Calculated properties

Formula & Symmetry & System & Functional & Remark & Result & experiment \\
\hline
ordered Al$_{0.5}$Ga$_{0.5}$As & P-3m1 & - & DFT (LDA) & - & density of states within about 0.2 eV of the Fermi level 0.450 states/eV per atom & - \\
K$_{2}$FeSi$_{2}$O$_{6}$ & C222$_{1}$ & - & PBE+U & - & magnetic moment 0.4 μB per atom & - \\
PbSiP$_{2}$ & R3m & at 4 GPa & rVV10 & - & calculated band gap 0.0 eV & - \\
HfVN2 & P4/mmm & - & HSEsol & - & magnetic moment 0.5 μB per atom & - \\
Ni3Sb & R-3m & - & DFT-PBE & - & magnetic moment 0.2 μB per atom & - \\
PrBi2O4I & P4/mmm & at 4 GPa & DFT-PBEsol & - & change in volume -5.497 % & - \\
MgNd & P4/mmm & +2% biaxial strain in the (001) plane, other dimensions held & DFT-PBEsol & - & density of states within about 0.4 eV of the Fermi level 3.917 states/eV per atom; largest spin moment on one atom 3.292 μB; energy relative to the unstrained cell 40.33 meV/atom; mean in-plane stress, positive in tension 0.934 GPa & MgNd (Pm-3m): ordered moment 2.56 μB (for Nd, give or take 0.1, at 1.6 K, by neutron diffraction, on a powder) \\
ordered Si$_{0.5}$Ge$_{0.25}$Sn$_{0.25}$ & P3m1 & -0.75% uniaxial strain along [1-100] & DFT (r2SCAN) & - & density of states within about 0.2 eV of the Fermi level 0.056 states/eV per atom; energy relative to the unstrained cell 0.527 meV/atom; uniaxial stress, positive in tension -0.893 GPa & - \\
bismuth antimonide & R3m & +4.5% uniaxial strain along [0001] & PW91 & - & volume 35 Å³ per atom & - \\
Ag$_{2}$AuSn & P3m1 & +0.5% biaxial strain in the (0001) plane & r2SCAN+D3(BJ) & - & mean Fermi velocity 11.14 10⁵ m/s & - \\
vanadium(IV) oxide & Fm-3m & - & DFT-PBEsol & without LO-TO splitting & highest zone-center phonon 572 cm⁻¹ & VO2 (low-temperature phase, P21/c): highest zone-centre phonon 710 cm⁻¹ (infrared-active, E perpendicular to a_m, infrared spectroscopy) \\
LiAgIn$_{2}$ & F-43m & - & revPBE & - & volume 22 Å³ per atom & - \\
4H-zinc monosulfide & - & -0.8% biaxial strain in the (10-10) plane & PBE+D4 & - & hole mass (harmonic mean over directions) 0.412 m_e & unstrained ZnS (phase not stated): hole mass 0.59 m_e \\
MnZnTe$_{2}$ & P-3m1 & - & DFT-PBEsol & not the ground state; without LO-TO splitting & highest zone-center phonon 161 cm⁻¹ & - \\
AgIn & P4/mmm & +1% biaxial strain in the (100) plane & DFT-PBEsol & - & volume 20 Å³ per atom & - \\
Ti$_{3}$Cr$_{3}$C$_{2}$N$_{4}$ & P3m1 & - & MACE-MPA-0 (machine-learned potential) & - & volume 9 Å³ per atom & - \\
Sc$_{4}$InAlN$_{6}$ & C2/m & +2% uniaxial strain along [001] & DFT-PBE & - & lowest optical phonon at the zone centre (negative if imaginary) 125.1 cm⁻¹ & - \\
Cu$_{2}$FeSiTe$_{4}$ & Fmm2 & +1.6% biaxial strain in the (001) plane & DFT-PBEsol & - & longest distance from Cu to its first shell of neighbours 2.539 Å; strain normal to the (001) plane -1.926 % & - \\
FeCo2Pt & Cm & +1.5% uniaxial strain along [001] & EAM (force field) & - & volume 12 Å³ per atom & - \\
Ge2Ga2O5 & P-3m1 & - & r2SCAN+rVV10 & - & hole mass (harmonic mean over directions) 1.144 m_e & - \\
ordered NiGe$_{0.5}$Si$_{0.5}$ & Pmn2$_{1}$ & - & WC & - & density of states within about 0.2 eV of the Fermi level 0.311 states/eV per atom & - \\
rhombohedral perovskite cesium triiodogermanate & - & +1% biaxial strain in the (11-20) plane & HSE06@PBE & - & calculated smallest direct gap 1.125 eV & unstrained CsGeI3 (R3m): band gap 1.63 eV \\
NiCuAl2 & Imm2 & - & PET-OMat-S (machine-learned potential) & - & formation energy -0.3 eV per atom & - \\
Mg3SSeTe & P3m1 & +0.5% axial strain in the [11-20] direction & DFT-PBE & - & volume 28 Å³ per atom & - \\
K3Mn2CoF9 & P-1 & - & PBE+U & - & formation energy -2.9 eV per atom & - \\
TiWCP & P-6m2 & - & DFT-PBE & - & density of states within about 0.2 eV of the Fermi level 0.417 states/eV per atom & - \\
GeSi2O6 & C222 & - & HSE06@PBE & - & calculated smallest direct gap 6.398 eV & - \\
germanium carbide & Cm & - & WC & - & calculated band gap 0.0 eV & - \\
PdPtTe$_{2}$ & P-3m1 & at 4 GPa & DFT-PBE & - & density of states within about 0.2 eV of the Fermi level 0.501 states/eV per atom & - \\
SnGeSe2 & - & sheet, +4.5% biaxial strain in its plane & DFT (LDA) & - & electron affinity 4.2 eV & - \\
CuSn$_{4}$ & Ccce & - & r2SCAN+D3(BJ) & - & density of states within about 0.2 eV of the Fermi level 0.382 states/eV per atom & - \\
AgCuNiSn & Pmn2$_{1}$ & - & rev-vdW-DF2 & - & volume 15 Å³ per atom & - \\